Pb2CdS3 (space group Imm2, #44) was studied in SCAN+rVV10, where its hole mass (harmonic mean over directions) equals 0.532 m_e. Within vdW-DF-cx, the (10-10) surface of LaPdCd (space group P-62m) (6.6 Å film) (remark: doubtful: it includes the strain energy of another functional's geometry) is found to have a surface energy of 1.46 J/m². A sheet of Bi2Sb2S3Se3 was studied in DFT-HSE06, where its calculated widest gap near the Fermi level equals 1.554 eV and its calculated gap between filled and empty levels equals 1.554 eV. Within rVV10, TiCoAgAl (space group P4mm) (remark: doubtful: it includes the strain energy of another functional's geometry) is found to have a formation energy of -0.26 eV per atom. La3RhAl3Ge2 (space group P-62m, #189) was studied in DFT-PBEsol, where its formation energy equals -0.80 eV per atom. Within DFT-r2SCAN, Ga on the Zn site (GaZn) (site 1 of 2) in ScZr5Zn4 (space group P4/mmm, #123) (1 in 16) is found to have a substitution energy of -0.56 eV. Neutral interstitial Si (Si_{i}) in ZrPtSi2 (space group P21/m, #11) (32-atom cell) was studied in DFT-r2SCAN, where its density of states within about 0.4 eV of the Fermi level equals 0.297 states/eV per atom. Within rev-vdW-DF2, InAl5Se5S (space group Cm, #8) (remark: doubtful) is found to have an electron effective mass of 0.42 electron masses. Within PBEsol+DMFT, Nb3V2CN4 (space group P3m1, #156) is found to have a largest lasting moment of a d shell in the paramagnet of 0.188 μB and a largest instantaneous moment of a d shell of 1.734 μB. Ca6MoO8 (space group Fm-3m) was studied in DFT (LDA) (remark: doubtful: the run may have ended in a false, metastable or unconverged electronic or spin state), where its density of states within about 0.4 eV of the Fermi level equals 0.487 states/eV per atom and its largest spin moment on one atom equals 0.000 μB. a (100)-oriented TbNi2B2C surface (space group I4/mmm, #139) (7.0 Å film) was studied in HSE12, where its density of states within about 0.2 eV of the Fermi level equals 0.241 states/eV per atom, its spin polarisation near the Fermi level equals 3.30 % and its largest spin moment on one atom equals 5.992 μB. MoO2 (space group Fm-3m, #225) was studied in DFT-r2SCAN, where its volume equals 9.9 Å³ per atom. In experiments on MoO2 (P21/c), the volume is 10.96 Å³/atom (diffraction). Within DFT-r2SCAN, a neutral Hf vacancy in HfMnIr2 (space group Fm-3m) (32-atom cell) is found to have a mean outward shift of the defect site's first shell of neighbours of -0.034 Å and a largest shift of a host atom of 0.069 Å. Within r2SCAN+SOC, Ba2Ag (space group P31m, #157) is found to have a density of states within about 0.4 eV of the Fermi level of 1.150 states/eV per atom. Within DFT-PBEsol, a thin (100)-oriented layer of Ni2InSn2 (about 9 Å thick ({100} on the underlying tetragonal axes), with Bi for the outermost Sn) (remark: doubtful) is found to have a density of states within about 0.2 eV of the Fermi level of 0.525 states/eV per atom. YFeGe2 (space group R-3m, #166) was studied in DFT-PBEsol (remark: not the ground state), where its magnetic moment equals 0.17 μB per atom.